Simulation summary

Crystal	Symmetry	System	Functional	Remark	Result	measured
FeOCl (iron oxychloride)	No. 59	ultrathin sheet, 2 layers thick	r2SCAN meta-GGA	not the ground state	highest spin magnetic moment among all atomic sites 3.816 μB	-
TiSiO₄ (titanium orthosilicate)	No. 150	Ag substituting for Si (AgSi), substitution level 1/6	DFT (PBEsol)	-	unit-cell parameter a 5.322 Å; unit-cell edge length c 9.427 Å; average distance from the impurity site to the 4 nearest atoms 2.016 Å; volume change per atom 2.721 %	-
SrSi₂ (strontium disilicide)	No. 212	-	SCAN	doubtful: it includes the strain energy of another functional's geometry	ΔH_f -0.39 eV per atom	SrSi2 (I41/amd): formation enthalpy = -120.9 kJ/mol (298 K, Knudsen effusion mass spectrometry and weight loss)
LiBC₅	No. 38	Ni substituting for Li (NiLi), doped with 25% nickel	DFT (PBE)	-	DOS within ~0.4 eV of E_F 0.114 states/eV per atom; spin polarization near E_F -36.68 %; total spin moment m_s of the cell 0.615 μB; highest spin magnetic moment among all atomic sites 0.489 μB	-
NbWSe2S2	P3m1	neutral W vacancy, 24-atom cell	PBE+D3(BJ)	-	DOS within ~0.4 eV of E_F 0.657 states/eV per atom	-
rock-salt NbC	Fm-3m	(001) surface, 11.1 Å film	DFT (PBE)	doubtful: it includes the strain energy of another functional's geometry	surface energy σ 1.28 J m⁻²	NbC (Fm-3m): mean surface energy = 2.35 J/m²
ordered Hf₀.₅Zr₀.₅Si₀.₅Ge₀.₅O₄	No. 82	Nb substituting for Zr (NbZr), substitution level 1/4	BLYP	-	total spin moment m_s of the cell 0.998 μB; highest spin magnetic moment among all atomic sites 0.841 μB	-
RbNbO₃ (rubidium niobate)	No. 99	neutral vacancy on the Rb sublattice (VRb), calculated in a cell of 30 atoms	DFT (PBE)	-	calculated widest DOS gap near the Fermi level E_F 1.803 eV; calculated highest occupied to lowest unoccupied eigenvalue gap 0.000 eV	-
SnGe₂(001)	No. 12	slab thickness 5.4 Å, H-passivated	DFT (PBEsol)	-	ionization potential (IP) 4.81 eV	-
KAg₃Se₂	No. 12	-	PBE+D3	doubtful	DOS within ~0.4 eV of E_F 0.049 states/eV per atom	-
ordered Hf₀.₇₅Zr₀.₂₅Se₂	No. 12	ultrathin sheet, 2 layers thick	rev-vdW-DF2	-	cleavage energy E_cl 0.34 J m⁻²	-
Ga2Al2GeO8	C2/m	neutral Cu interstitial, 26-atom cell	PBEsol+D3	-	calculated widest DOS gap near the Fermi level E_F 0.474 eV; calculated highest occupied to lowest unoccupied eigenvalue gap 0.000 eV	-
GeBiSbTe₄	No. 160	ultrathin sheet, layer number N = 1	TPSS	-	calculated lowest direct bandgap 1.019 eV	bulk GeBiSbTe4 (trigonal, R-3m): band gap = 0.2 eV
SnSeS	-	(110) surface slab, ~8 Å thick ({100} of the parent cubic lattice), outermost S replaced by Te	HSE06@PBE	-	electron affinity (EA) 4.81 eV	-
TiMoSi₂(100)	No. 31	4.0 Å slab	DFT (PBE)	-	WF 4.42 eV	-
chalcopyrite copper gallium telluride(110)	-	6.4 Å slab	r2SCAN meta-GGA	-	surface energy σ 0.36 J m⁻²	-